Formula, Symmetry, Case, observed, Method, Remark, Result
In2AlNP2, #156, -, -, PBE, -, compression modulus 78 GPa
CaZnO2, #156, -, -, r²SCAN, -, calculated energy band gap 1.82 eV
NaLiAl2O4, #12, -, -, HSE06@PBE, -, calculated direct band gap 7.454 eV
ordered InSe0.5S0.5, -, "free-standing 2D crystal, ε_biax = -1% in plane", -, PBEsol, -, calculated energy band gap 1.66 eV
In2GaP2As, #119, -, -, LDA, -, volume 23.9 Å3/atom
HgSTe4, #59, under an applied pressure of 3 GPa, -, PBEsol, doubtful, N(E) within ~0.4 eV of EF 0.449 states/eV per atom
Cu, Fm-3m, +0.8% biaxial strain in the (001) plane, unstrained Cu (Fm-3m): volume = 11.58 Å³/atom (diffraction), CHGNet 0.3.0 (machine-learned potential), -, volume 11.9 Å3/atom
orthorhombic tridymite (SiO2), #20, "+2.4% biaxial strain parallel to (001), zero out-of-plane strain", unstrained SiO2 (P42/mnm): highest zone-centre phonon = 966.2 cm⁻¹ (Raman), PBE, without LO-TO splitting, highest optical phonon frequency at Γ 1223 cm⁻¹
ordered NiGe0.5Si0.5, #26, biaxially strained by +1% in the (010) plane, -, PET-MAD-S 1.6 (machine-learned potential), -, energy relative to the unstrained structure 1.697 meV atom⁻¹; mean in-plane stress (negative in compression) 2.102 GPa
hexagonal ZnSe, -, -0.8% [0001] uniaxial strain, "unstrained ZnSe (wurtzite, P63mc): band gap = 2.83 eV", mBJ, -, calculated direct band gap 2.744 eV
CoPd, #65, -, -, PBEsol, -, crystal density 10.84 g/cm³; ⟨dNN⟩ 2.521 angstrom; cell parameter a 5.248 angstrom; b lattice parameter 10.51 angstrom; unit-cell edge length c 3.673 angstrom; Pd-site bond length averaged over the 12 nearest neighbours 2.636 angstrom
SrSn2As2, #166, at the lattice parameters of NaSn2As2, -, r²SCAN, doubtful, N(E) within ~0.2 eV of EF 0.058 states/eV per atom
TiSn2GeO8, #35, at the lattice parameters of HfSn2GeO8, -, LDA, -, calculated energy band gap 1.62 eV
A15 Nb3Sn, Pm-3n, -, "a = 5.293 Å (A15, cubic phase), density = 8.92 g/cm³ (Cr3Si type, from X-ray cell, X-ray density)", PBEsol, -, cell parameter a 5.259 angstrom; crystal density 9.075 g/cm³; ⟨dNN⟩ 2.707 angstrom; shortest Sn nearest-neighbour distance 2.940 angstrom; longest Sn bond length in the first coordination shell 2.940 angstrom
ZrGeO4, #119, -, ZrGeO4 (I41/a): volume = 10.41 Å³/atom (diffraction), rigid-ion Morse (force field), doubtful: it relaxed to a cell whose proportions differ from the given one's by over 8%, volume 12.3 Å3/atom
Cs2PbSnCl6, #123, sheared by +2.25% between the [110] and [001] axes, -, PBE, -, ⟨dNN⟩ 3.052 angstrom; shortest Pb nearest-neighbour distance 2.839 angstrom; longest Pb bond length in the first coordination shell 2.884 angstrom